First-principles data

With DFT (PBEsol), we obtain for Sr₃ZnIn₂ [P4/mmm] (remark: without LO-TO splitting) an ω_max(Γ) of 117 cm⁻¹. With hybrid DFT (HSE06), we obtain for ScNiSn [F4̄3m] a calculated band gap Eg of 0.0 eV. With SevenNet-l3i5 (machine-learned potential), we obtain for NaRbK2OI2 [I4mm] a Voigt–Reuss–Hill shear modulus of 3.58 GPa, a Young's modulus E in the Hill approximation of 9.90 GPa, an elastic stiffness constant C11 of 24.95 GPa, an elastic stiffness constant C12 of 6.45 GPa, an elastic stiffness constant C13 of 8.86 GPa and an elastic stiffness constant C33 of 26.09 GPa. With r2SCAN+D3(BJ), we obtain for 1T-vanadium(IV) telluride (shear strain of +2.25% between the [11̄00] and [112̄0] directions) an electronic density of states near the Fermi level (within about 0.2 eV) of 0.508 states/eV per atom, a mean Fermi speed of 3.169 10⁵ m/s, a spin polarization near EF of 59.84 %, a maximum local spin moment of 1.635 μ_B, a total energy per atom referenced to zero strain of -6.585 meV atom⁻¹ and a shear stress σs of -0.756 GPa. Calculations on keutschite (AgCu₂AsS₄) with DFT (PBEsol) yield a V/N of 19 Å³/atom. With DFT (PBEsol), we obtain for Mg5Zn [P-62m] a V/N of 21 Å³/atom. With vdW-DF3-opt1, we obtain for Pt₂PdGa [Fmmm] (remark: doubtful: it includes the strain energy of another functional's geometry) a formation energy of -0.5 eV atom⁻¹. Calculations on ordered Hf₀.₇₅Zr₀.₂₅O₂ [P4̄m2] with DFT (r2SCAN) (remark: without LO-TO splitting) yield an ω_max(Γ) of 672 cm⁻¹. Calculations on LiKSO₄ [I4̄] with DFT-LDA (remark: doubtful) yield a mh* (harmonic average over directions) of 6.976 m_e. With WC, we obtain for MgCdHgTe3 [P3m1] (remark: doubtful: it includes the strain energy of another functional's geometry) a formation energy of -0.5 eV atom⁻¹. Calculations on Zn₆S₂Se₃Te [P3m1] with Stillinger-Weber (force field) yield an incompressibility of 86 GPa. Calculations on MnPd₅ [P6̄2m] (shear strain of +6.75% between the [11̄00] and [112̄0] directions) with PBEsol+SOC (remark: not the ground state) yield a total magnetic moment per atom of 0.8 μ_B/atom. With PET-MAD-S 1.6 (machine-learned potential), we obtain for Nb₃Mo [Fm3̄m] a lowest optical phonon frequency at Γ (imaginary shown as negative) of 160.4 cm⁻¹. Calculations on K₂PbI₄ [C2/m] with DFT-LDA yield a calculated band gap Eg of 2.3 eV. Calculations on ordered AlP₀.₄As₀.₄Sb₀.₂ [Imm2] (6 GPa) with DFT (PBEsol) (remark: without LO-TO splitting) yield an ω_max(Γ) of 454 cm⁻¹. Calculations on Au2ZnSnS4 [I-42m] with hybrid DFT (HSE06) yield a formation energy of -0.3 eV atom⁻¹. Calculations on Ti₂VCN₂ [Cm] with DFT (PBEsol) (remark: without LO-TO splitting) yield an ω_max(Γ) of 641 cm⁻¹. Calculations on WGaAl₂ [I4/mmm] with DFT (PBEsol) yield a lowest optical phonon frequency at Γ (imaginary shown as negative) of 133.3 cm⁻¹. With mBEEF, we obtain for Sc₂CS [P6₃/mmc] a calculated band gap Eg of 0.2 eV. With r2SCAN+D4, we obtain for Li6PO5Br [F-43m] a calculated Eg^dir of 6.225 eV. With hybrid DFT (HSE06), we obtain for Zr2RuIn [P4/mmm] a calculated band gap Eg of 0.0 eV. Calculations on Zn₆S₅O [Pm] with DSH yield a calculated band gap Eg of 2.8 eV. Experiment gives unstrained ZnO (P63mc) a highest zone-centre phonon of 551.7 cm⁻¹ (single crystal, 10 K, inelastic neutron scattering). Calculations on ZnO [F-43m] (-0.8% uniaxial strain along [110]) with DFT-LDA (remark: without LO-TO splitting) yield an ω_max(Γ) of 409 cm⁻¹. Calculations on CaIrRuSi₂ [I4̄m2] with PET-OMAD-S (machine-learned potential) yield a formation energy of -0.9 eV atom⁻¹.